Calculated properties

Mg2Si (dimagnesium silicide) (Fm-3m), (111)-plane biaxial strain: -1%; N12 (remark: without LO-TO splitting); highest phonon wavenumber at q = 0 (without LO–TO splitting): 322 cm-1; vs experimental value: unstrained Mg2Si (Fm-3m): highest zone-centre phonon = 266.9 cm⁻¹ (300 K, infrared-active TO mode)
Ag3AuO2 (R-3m); DFT-HSE06; a-axis lattice constant: 6.985 angstrom; unit cell dimension c: 7.776 angstrom; volumetric mass density: 8.378 g cm⁻³; mean nearest-neighbour distance: 2.052 angstrom
CaLu2Au3 (P4/mmm); DFT-r2SCAN; electronic DOS in a window of about ±0.2 eV centered on the Fermi energy: 0.559 states/eV per atom; unscreened plasma energy averaged over polarisation directions: 5.492 eV; ħω_p,ab: 6.035 eV; unscreened plasma frequency along c: 4.197 eV; product of resistivity and electron mean free path, averaged over directions: 12.59 10⁻¹⁶ Ω m²; in-plane ρλ product: 11.02 10⁻¹⁶ Ω m²
Cu2CoCrO4 (C2/m), (001)-plane biaxial strain: +2.4%; DFT-r2SCAN (remark: doubtful: the run may have ended in a false, metastable or unconverged electronic or spin state); calculated electronic band gap: 0.00 eV
Au2In3Sn (P-4m2); HISS; calculated electronic band gap: 0.00 eV
ZrSi5C6 (R3); MS1; direction-averaged hole mass mh (harmonic mean): 1.068 mₑ
ZrRuCl6 (P31m); r2SCAN+rVV10; volumetric mass density: 3.431 g cm⁻³; mean nearest-neighbour distance: 2.413 angstrom; a-axis lattice constant: 6.208 angstrom; unit cell dimension c: 5.874 angstrom; average distance from the Cl site to its 2 nearest neighbors: 2.445 angstrom
Ga3BP4 (Amm2); WC; direction-averaged hole mass mh (harmonic mean): 0.224 mₑ
ScPt2Zn (P4/mmm); WC+SOC; electronic DOS in a window of about ±0.2 eV centered on the Fermi energy: 0.261 states/eV per atom; ⟨vF⟩: 7.303 10⁵ m/s
Pt4Ag6LiAu (I4/mmm); vdW-DF (remark: doubtful); electronic DOS in a window of about ±0.4 eV centered on the Fermi energy: 0.440 states/eV per atom
Ca2La2O2S3 (C2/m); MGGAC (remark: doubtful); direction-averaged hole mass mh (harmonic mean): 1.132 mₑ
LiSrCuF6 (P312), uniaxially strained by +0.75% along [1-100]; DFT-r2SCAN; net magnetic moment μ: 0.22 μ_B/atom